Computed values

With PBEsol, we obtain for Al5GaP6 (P31m) a volume per atom of 20.5 Å³ per atom. Calculations on ordered Hf0.5Ti0.5Si2 (#38) with r2SCAN yield a volume per atom of 15.2 Å³ per atom. With MACE-MPA-0 (machine-learned potential), we obtain for SbAs3Ta4O16 (#3) a volume per atom of 13.9 Å³ per atom. With PET-OMAD-S (machine-learned potential), we obtain for indium metal (#225) a volume per atom of 25.6 Å³ per atom. Measurements on In (I4/mmm) find a volume of 26.02 Å³/atom (diffraction). With PET-OMat-S (machine-learned potential), we obtain for CrPtTe4 (#164) a volume per atom of 26.2 Å³ per atom. With MACE-MPA-0+D3(BJ) (machine-learned potential), we obtain for β-lithium orthoarsenate a volume per atom of 10.6 Å³ per atom. With PBE, we obtain for PtCoCu6 (#123) a volume per atom of 12.4 Å³ per atom. Calculations on zinc-blende cadmium(II) telluride with RPBE yield a volume per atom of 37.9 Å³ per atom. In experiments on it, the volume is 34.01 Å³/atom (diffraction). With PET-OMat-S (machine-learned potential), we obtain for Si2GeN4 (P21/m) a volume per atom of 11.3 Å³ per atom. With PBEsol, we obtain for Mg4Si3GeN8 (P1) a volume per atom of 10.9 Å³ per atom. With MACE-MPA-0 (machine-learned potential), we obtain for ThNi2P2 (#129) a volume per atom of 15.2 Å³ per atom. Calculations on SrAg2Hg (#63) with PBE yield a volume per atom of 25.4 Å³ per atom. Calculations on tetragonal LaOBiS2 with LDA yield a volume per atom of 21.9 Å³ per atom. With r2SCAN+D3(BJ), we obtain for trigonal elemental selenium (#154) (remark: doubtful: it relaxed to a cell whose proportions differ from the given one's by over 8%) a volume per atom of 26.9 Å³ per atom. Measurements on Se (P3221) find a volume of 27.26 Å³/atom (diffraction). With PBE, we obtain for Zr3VC2N2 (#12) a volume per atom of 11.6 Å³ per atom. With PET-OMat-S (machine-learned potential), we obtain for IrNiGe2 (#31) a volume per atom of 15.0 Å³ per atom.